Calculated properties

- Sr3As2O6 (R3c, #161): r²SCAN volume per atom 16.3 Å^3/atom
- Ga7NbO12 (P-1, #2): r²SCAN mass per unit volume 5.94 g/cc, ΔE vs. competing phases 65 meV atom⁻¹, atomization energy per atom 5.12 eV per atom
- Ga2Al4O9 (P3c1, #158), neutral oxygen-site vacancy (V_{O}): r²SCAN change in net spin moment caused by a single vacancy 0.00 μ_B
- Rh4Zr3Te4 (I-42m, #121): r²SCAN total magnetic moment per atom 0.00 Bohr magnetons per atom
- TlBO3 (Pnma, #62): r²SCAN+rVV10 B0 138 GPa
- Bi3InSe6 (R3m): HSE06+D3 calculated electronic band gap 0.77 eV; vs measured: Bi1.5In0.5Se3 (alloy, R-3m): band gap = 0.6 eV (film, optical)
- TiVB3 (Cmcm, #63): r²SCAN mass per unit volume 4.95 g/cc, atomization energy per atom 6.43 eV per atom, density of states at the Fermi level 0.233 per eV per atom
- Ta3GeC2 (P63/mmc, #194): r²SCAN volume per atom 13.1 Å^3/atom
- Ca3CdZnAs2S2 (R3m, #160): HSE calculated electronic band gap 1.60 eV
- Ta5CN4 (R-3m, #166), (10-14) surface: r²SCAN surface formation energy 2.89 J/m²
- La2TbAu2As4 (C2/m, #12), (001) surface: RPBE RPBE adsorption energy of O -0.46 eV, E_ads of OH (RPBE) 0.74 eV, energy of adsorption of O minus that of OH using the Hammer–Hansen–Nørskov revised PBE (RPBE) functional -1.20 eV
- K2Sr2Mg5Ti2Sb6TeO30 (R3, #146): r²SCAN+rVV10 volume per atom 12.8 Å^3/atom
- TiVMo (P3m1, #156), (11-20) surface: r²SCAN workfunction 4.22 eV
- Zn2PdO4 (Cmmm): the study of doping limits (r²SCAN, against HSE06's band edges) p-type doping limit relative to the valence band maximum 1.01 eV
- La22YThOTe46 (P1): r²SCAN volume per atom 32.8 Å^3/atom
- Mn7Ge2Si (I4/mmm, #139): r²SCAN B0 114 GPa